At the r²SCAN+rVV10 level, monoclinic Y2P4O13 (No. 15) shows a bulk modulus B of 71 GPa. At the r²SCAN level, Ni2ZnGa (Fm-3m) shows a bulk modulus B of 175 GPa. At the r²SCAN+U level, α-NiMoO4 (No. 12) shows a bulk modulus B of 138 GPa. According to r²SCAN, hexagonal NaEuHg6 (No. 187) has a bulk modulus B of 35 GPa. At the GGA-PBEsol level, orthorhombic SrIrIn2 (No. 63) shows a bulk modulus B of 65 GPa. At the r²SCAN level, anti-B-sesquioxide-type Mg3N2 shows a bulk modulus B of 121 GPa. According to r²SCAN, trigonal Pd7Sn4 (No. 152) has a bulk modulus B of 136 GPa. According to r²SCAN, orthorhombic MgZr2In3 (No. 65) has a bulk modulus B of 87 GPa. According to r²SCAN, rhombohedral BaIr2O6 (No. 146) has a bulk modulus B of 89 GPa. At the r²SCAN+rVV10 level, triclinic Cu2C3S3 (No. 2) shows a bulk modulus B of 68 GPa. According to r²SCAN, hexagonal ZrNbGa (No. 194) has a bulk modulus B of 142 GPa. At the r²SCAN+rVV10 level, tetragonal ordered Ba0.75Ca0.25ZrO3 (No. 107) shows a bulk modulus B of 153 GPa. At the r²SCAN+rVV10 level, AlTi3N4 (Pm-3m) shows a bulk modulus B of 291 GPa. According to r²SCAN+rVV10, orthorhombic TlTe2 (No. 63) has a bulk modulus B of 29 GPa. At the r²SCAN+rVV10 level, orthorhombic BaCe2O4 (No. 62) shows a bulk modulus B of 93 GPa. According to r²SCAN, rhombohedral Ba2MgB6O12 (No. 148) has a bulk modulus B of 68 GPa. At the r²SCAN level, NaHf2N3 (Cmcm) shows a bulk modulus B of 133 GPa. According to r²SCAN+rVV10, monoclinic CuScTe2 (No. 12) has a bulk modulus B of 50 GPa. At the r²SCAN level, B2 NiSi (Pm-3m) shows a bulk modulus B of 201 GPa. In experiments on NiSi (Pnma), the bulk modulus is 165 GPa (powder, 300 K, synchrotron X-ray diffraction in a diamond anvil cell). At the r²SCAN level, BaErCuS3 (Cmcm) shows a bulk modulus B of 61 GPa. At the r²SCAN level, CaSO4 (I41/amd) shows a bulk modulus B of 81 GPa. When CaSO4 (anhydrite, Cmcm) is measured, the bulk modulus is 54 GPa. At the r²SCAN+U level, Sr2CoTeO6 (P21/c) shows a bulk modulus B of 139 GPa. According to r²SCAN, orthorhombic Zr3TlS (No. 63) has a bulk modulus B of 120 GPa. At the r²SCAN+rVV10 level, monoclinic Sr2Pd2Sn (No. 15) shows a bulk modulus B of 59 GPa. At the r²SCAN level, orthorhombic BiMg2O4 (No. 53) shows a bulk modulus B of 124 GPa. According to r²SCAN, orthorhombic CdAlSbS (No. 29) has a bulk modulus B of 54 GPa. According to r²SCAN, cubic Nb3Sb (No. 223) has a bulk modulus B of 180 GPa. According to r²SCAN+rVV10, Y3ZrO6 (R-3) has a bulk modulus B of 156 GPa. At the r²SCAN level, Ca3Ga4 (Immm) shows a bulk modulus B of 39 GPa. According to r²SCAN+rVV10, rhombohedral GaGe2Sb (No. 160) has a bulk modulus B of 62 GPa. According to GGA-PBEsol, Co6AlGe (P4/mmm) has a bulk modulus B of 212 GPa. According to r²SCAN, tetragonal MnSn2O6 (No. 136) has a bulk modulus B of 219 GPa.